DFT results

When Ca7Mg (space group Fm-3m) is calculated with r²SCAN, the formation energy from the elements is 0.02 eV atom⁻¹.
We ran HSE on willemite-II Si3N4 (space group I-43d) and found that its calculated electronic band gap is 5.52 eV. Experimentally, Si3N4 (amorphous) has a band gap of 5.0 eV (298 K).
We ran r²SCAN on Cs2AgF5 (space group P4/mmm) and found that its crystal density is 4.28 g/cm^3, its decomposition energy (negative if stable) is 7 meV/atom and its cohesive energy per atom is 3.26 eV atom⁻¹.
We ran r2SCAN+rVV10 on cubic TiSnO3 (space group Pm-3m) and found that its crystal density is 5.98 g/cm^3, its decomposition energy (negative if stable) is 194 meV/atom and its cohesive energy per atom is 5.81 eV atom⁻¹.
We ran r²SCAN on Gd7Pt6Bi7 (space group R3) and found that its calculated electronic band gap is 0.00 eV.
When Ta3W5B7 (space group Amm2) is calculated with r²SCAN, the compression modulus is 327 GPa.
When LiAgO (space group I4/mmm) is calculated with r2SCAN+rVV10, the mean atomic volume is 13.0 Å³/atom.
When ordered InSb0.25As0.75 (space group P-43m) (start: HSE06) is calculated with G0W0@HSE06, the minimum direct G0W0 band gap (HSE06 starting point) is 0.22 eV and the G0W0 offset of the lowest direct gap above the band gap (HSE06 starting point) is 0.00 eV.
We ran r²SCAN on EuIrGe (space group I41md) and found that its crystal density is 10.53 g/cm^3, its decomposition energy (negative if stable) is 20 meV/atom, its cohesive energy per atom is 5.12 eV atom⁻¹ and its electronic density of states at the Fermi level N(EF) is 1.07 per eV per atom.
We ran r²SCAN on KRhF4 (space group Cmcm) and found that its formation energy from the elements is -2.24 eV atom⁻¹.
We ran r²SCAN on Cs2CuBeF6 (space group P21/m) and found that its mean atomic volume is 17.5 Å³/atom.
We ran GGA-PBE on FeF2 (space group Pbca) and found that its formation energy from the elements is -1.85 eV atom⁻¹. In experiments on FeF2 (TiO2 type, P42/mnm), the formation enthalpy is -706 kJ/mol.
We ran r2SCAN+rVV10 on CuHgPS4 (space group Pna21) and found that its mean atomic volume is 20.9 Å³/atom.
We ran r²SCAN on Lu2Ru3Cd (space group P63/mmc) and found that its largest local moment is 0.78 Bohr magnetons, its saturation magnetization is 0.00 T, its modulus of the electron spin polarization P(EF) is 0.0 % and its energy of the lowest non-ferromagnetic order relative to the ferromagnetic state is -5 meV per magnetic atom.
When CsCuTe (space group P63/mmc) is calculated with HSE, the calculated smallest direct band-gap energy Eg,dir is 1.49 eV.
We ran r2SCAN+U on CrPO4 (space group Imma) and found that its net magnetic moment μ is 0.00 μB/atom.
When CsCuCrF6 (space group Imma) is calculated with r2SCAN+U, the formation energy from the elements is -2.71 eV atom⁻¹.
When RbCdIn2P3 (space group P42/mmc) is calculated with an optimally tuned hybrid (PBE-based), the tuned fraction of short-range exact exchange is 19.0 % and the spatial spread of the Wannier orbital on which the hybrid functional is tuned is 3.89 Å².
When CsCuCd3Te4 (space group C222) is calculated with r2SCAN+rVV10, the mean atomic volume is 34.4 Å³/atom.
When K3NiF6 (space group I4/m) is calculated with r2SCAN+U, the crystal density is 3.08 g/cm^3 and the decomposition energy (negative if stable) is 3 meV/atom.
When LuCrB4 (space group Pbam) is calculated with r²SCAN, the crystal density is 7.95 g/cm^3, the decomposition energy (negative if stable) is -141 meV/atom, the cohesive energy per atom is 6.16 eV atom⁻¹ and the electronic density of states at the Fermi level N(EF) is 0.03 per eV per atom.
We ran HSE on SrCuScS3 (space group Cmcm) and found that its calculated smallest direct band-gap energy Eg,dir is 2.14 eV.
When NaNbCl6 (space group R3) is calculated with r2SCAN+rVV10, the mean atomic volume is 26.3 Å³/atom. Measurements on NaNbCl6 (P21/c) find a volume of 26.04 Å³/atom (diffraction).
We ran HSE on Rb2NiP2 (space group Ibam) and found that its calculated electronic band gap is 0.00 eV.